## orthorhombic C₂N₃Nb₃Ta₂ in Amm2, orthorhombic, (001) biaxial strain, ε = +1%
DFT (LDA) results
volume per atom: 11 Å^3/atom

## hexagonal CoCu₂Se₃ in P6̄m2, hexagonal
MACE-MPA-0 (machine-learned potential) results
volume per atom: 20 Å^3/atom

## cubic perovskite PZO
DFT-PBEsol results
volume per atom: 14 Å^3/atom
measured: PbZrO3 (Pbam): volume = 14.27 Å³/atom (100 K, diffraction)

## orthorhombic ordered Zr₀.₅Ti₀.₅GeSe₄ in Immm, orthorhombic
DFT-PBE results
volume per atom: 25 Å^3/atom

## HfTi4Se10 in P-3m1, +2.4% biaxial strain in the (0001) plane
optB88-vdW results
volume per atom: 24 Å^3/atom

## Zn5S4Se in R3m, at 3 GPa
Stillinger-Weber (force field) results
volume per atom: 20 Å^3/atom

## orthorhombic OSTa in Pmn2₁, orthorhombic
DFT-PBEsol results
volume per atom: 15 Å^3/atom

## RbKMg2F6 in Fm-3m
vdW-DF2 results
volume per atom: 14 Å^3/atom

## orthorhombic TiNiSi in Pnma
PET-MAD-S 1.6 (machine-learned potential) results
volume per atom: 13 Å^3/atom
measured: volume = 13.19 Å³/atom (diffraction)

## clinopyroxene CaCoO₆Si₂, -2% strain applied along the [010] axis
MACE-MPA-0 (machine-learned potential) results
volume per atom: 12 Å^3/atom
measured: unstrained CaCoO6Si2 (C2/c): volume = 11.09 Å³/atom (diffraction)

## hexagonal ordered W₀.₅Mo₀.₅Se₂ in P6̄m2, hexagonal, (0001) biaxial strain, ε = +1.5%
GFN1-xTB (tight binding) results
volume per atom: 20 Å^3/atom

## orthorhombic O₅TiW in Pmc2₁, orthorhombic
DFT-PBE results
volume per atom: 17 Å^3/atom